First-principles data

With r2SCAN+rVV10, we obtain for Mg3PoSe2 [Cmc2_1, No. 36] a formation energy per atom of -1.17 eV/atom.
With r2SCAN meta-GGA, we obtain for ZrScLiO4 [Imma, No. 74] a magnetic moment per atom of 0.00 μ_B/atom.
With r2SCAN meta-GGA, we obtain for Y3Pb [Pm-3m] a shear modulus G of 32 GPa and a Young's modulus E of 79 GPa.
With r2SCAN+U, we obtain for FeLiK2Cl6 [Fm-3m, No. 225] a formation energy per atom of -1.75 eV/atom.
With DFT (PBE), we obtain for PtCs2Cl6 [Fm-3m, No. 225] a magnetic moment per atom of 0.00 μ_B/atom.
Calculations on Y2Te3 [C2/m, No. 12] with r2SCAN+rVV10 yield a formation energy per atom of -1.63 eV/atom.
Calculations on Ag2K3Te2Cl [R-3m, No. 166] with r2SCAN meta-GGA yield a lowest direct bandgap of the r²SCAN bands used as model input of 1.18 eV.
With HSE06 hybrid DFT, we obtain for CsIO3 [Pmn2_1, No. 31] a calculated direct band gap of 4.23 eV. Experiment gives CsIO3 (R3m) a band gap of 4.2 eV (powder).